Calculated properties

## HfTi2 [C2/m, no. 12], (100) face, 15.9 Å thick film
DFT-PBE results
average distance from each atom to its closest neighbor: 2.872 angstrom
film thickness (nucleus to nucleus): 15.11 angstrom
shortest nearest-neighbor distance: 2.808 angstrom

## YNbB4 [Pmmm, no. 47], neutral vacancy on the Nb sublattice, supercell size: 24 atoms
DFT (LDA) results
electronic density of states near the Fermi level (within about 0.4 eV): 0.229 states/eV per atom

## TiMoAlC [P-3m1, no. 164], (11-20) face, 7.6 Å thick film
DFT-PBEsol results
electronic density of states near the Fermi level (within about 0.2 eV): 0.679 states/eV per atom

## InAlGa4As6 [P3m1, no. 156]
DFT-PBEsol results
atomic volume: 24 Å^3/atom

## stishovite (SiO2) [P42/mnm], Al substituting for Si, 1 in 8
DFT-PBE results
substitution energy: 0.8 eV

## Sn2SiGeSe6S2, sheet
HSE06@PBE results
E_vac − E_CBM: 5.5 eV

## wurtzite ZnS
SevenNet-0 (machine-learned potential) results
atomic volume: 20 Å^3/atom
measured: volume = 19.81 Å³/atom (diffraction)

## ordered Ba0.5Sr0.5TiO3 [I4mm, no. 107]
B3LYP results
computed band gap: 3.6 eV
measured: Ba0.5Sr0.5TiO3 (alloy, Pm-3m): optical gap = 3.96 eV (film)